Q: What does LDA give for full-Heusler Co₂TiSi?
A: The cell volume per atom is 11.1 Å³/atom.

Task: estimate the GGA-PBEsol result for PrLuSe₃ in Cmcm, no. 63.
Answer: cell volume per atom 25.4 Å³/atom
Experimentally, it has a volume of 25.67 Å³/atom (193 K, diffraction).

Q: What does revPBE+D3 give for B2 NiAl in Pm-3m?
A: The cell volume per atom is 11.5 Å³/atom.
In the lab, it shows a volume of 11.96 Å³/atom (diffraction).

Task: estimate the BEEF-vdW result for PrB6 in Pm-3m.
Answer: cell volume per atom 10.2 Å³/atom
In the lab, it shows a volume of 10.00 Å³/atom (diffraction).

Q: What does r²SCAN+rVV10 give for beta-FeB in Pnma?
A: The cell volume per atom is 8.1 Å³/atom.
In the lab, it shows a volume of 8.23 Å³/atom (300 K, diffraction).

Q: What does r²SCANh give for LaFe4Sb12 in Im-3?
A: The cell volume per atom is 23.1 Å³/atom.

Q: What does MS2 give for InSb₂S₄Cl in C2/m, no. 12?
A: The cell volume per atom is 24.9 Å³/atom.
Experiment gives it a volume of 24.32 Å³/atom (293 K, diffraction).

Q: What does OFR2 give for CsCl-type TmCd in Pm-3m?
A: The cell volume per atom is 24.1 Å³/atom.
In experiments on TmCd (Pm-3m), the volume is 24.21 Å³/atom (diffraction).

Task: estimate the MS2 result for CaTi2O4-type MgCr₂O₄.
Answer: cell volume per atom 9.3 Å³/atom
In the lab, MgCr2O4 (Fd-3m) shows a volume of 10.32 Å³/atom (293 K, diffraction).

Q: What does HSE give for chalcopyrite ZnSnSb₂?
A: The cell volume per atom is 31.7 Å³/atom.

Q: What does revTPSS give for 2H-AlN?
A: The cell volume per atom is 10.5 Å³/atom.
Measurements on it find a volume of 10.43 Å³/atom (diffraction).

Q: What does GGA-PBE give for CsBi₃Se₅ in Pnma, no. 62?
A: The cell volume per atom is 34.3 Å³/atom.
Experiment gives it a volume of 32.86 Å³/atom (293 K, diffraction).

Q: What does optB86b-vdW give for GaCl₃ in C2/m, no. 12?
A: The cell volume per atom is 28.7 Å³/atom.
Experimentally, it has a volume of 29.31 Å³/atom (diffraction).

Q: What does vdW-DF2 give for h-TbInO₃?
A: The cell volume per atom is 15.3 Å³/atom.
Measurements on TbInO3 (P63cm) find a volume of 14.14 Å³/atom (273 K, diffraction).

Q: What does BEEF-vdW give for Heusler Ni₂VSn in Fm3̄m, no. 225?
A: The cell volume per atom is 14.1 Å³/atom.
When Ni2VSn (Fm-3m) is measured, the volume is 13.74 Å³/atom (diffraction).

Q: What does vdW-DF2 give for cryolite-type K₃YF₆ in P2₁/c, no. 14?
A: The cell volume per atom is 19.3 Å³/atom.

Task: estimate the GGA-PBEsol result for Fe₂GeO₄ in Fd3̄m, no. 227.
Answer: cell volume per atom 10.4 Å³/atom
Experiment gives it a volume of 10.63 Å³/atom (diffraction).

Q: What does r²SCAN+rVV10 give for chloropyromorphite (Pb₅(PO₄)₃Cl)?
A: The cell volume per atom is 14.9 Å³/atom.
When it is measured, the volume is 15.09 Å³/atom (diffraction).

Task: estimate the vdW-DF2 result for Fe2As in P4/nmm.
Answer: cell volume per atom 15.3 Å³/atom
Experimentally, it has a volume of 13.10 Å³/atom (diffraction).

Task: estimate the optB88-vdW result for hcp Tb.
Answer: cell volume per atom 31.2 Å³/atom
Measurements on it find a volume of 32.13 Å³/atom (diffraction).

Task: estimate the RPBE result for titanite (CaTiSiO₅) in C2/c, no. 15.
Answer: cell volume per atom 12.2 Å³/atom
In the lab, CaTiSiO5 (C2/c) shows a volume of 11.43 Å³/atom (diffraction).

Task: estimate the GGA-PBE result for SiS2-type BeBr₂.
Answer: cell volume per atom 36.0 Å³/atom
When it is measured, the volume is 26.77 Å³/atom (diffraction).

Q: What does r²SCAN+rVV10 give for Nb₂SnC MAX phase?
A: The cell volume per atom is 15.8 Å³/atom.

Q: What does HSE06+D3 give for HoPt₃ in Pm3̄m, no. 221?
A: The cell volume per atom is 16.1 Å³/atom.
Measurements on HoPt3 (Pm-3m) find a volume of 16.71 Å³/atom (diffraction).

Task: estimate the BLYP result for rock-salt ZrN in Fm-3m.
Answer: cell volume per atom 12.5 Å³/atom
In the lab, it shows a volume of 11.99 Å³/atom (diffraction).

Task: estimate the rVV10 result for pyrite-type MnS₂.
Answer: cell volume per atom 14.6 Å³/atom
When it is measured, the volume is 18.76 Å³/atom (diffraction).

Task: estimate the rev-vdW-DF2 result for rock-salt BaO in Fm-3m.
Answer: cell volume per atom 21.1 Å³/atom

Task: estimate the LAK result for pyrite-type OsSe₂.
Answer: cell volume per atom 18.4 Å³/atom
Experiment gives it a volume of 17.52 Å³/atom (diffraction).

Q: What does HSE give for AgVO₂(IO₃)₂ in Pccn, no. 56?
A: The cell volume per atom is 14.7 Å³/atom.

Task: estimate the GGA-PBE result for KY(TeO₃)₂ in Pnma, no. 62.
Answer: cell volume per atom 18.8 Å³/atom
In experiments on KY(TeO3)2 (Pnma), the volume is 17.39 Å³/atom (298 K, diffraction).

Task: estimate the RPBE result for Bi4GeTe7 in P-3m1 (remark: it relaxed far from the starting structure).
Answer: cell volume per atom 42.5 Å³/atom

Q: What does r²SCAN-L give for Th₇Rh₃ in P6₃mc, no. 186?
A: The cell volume per atom is 27.7 Å³/atom.
When it is measured, the volume is 27.40 Å³/atom (diffraction).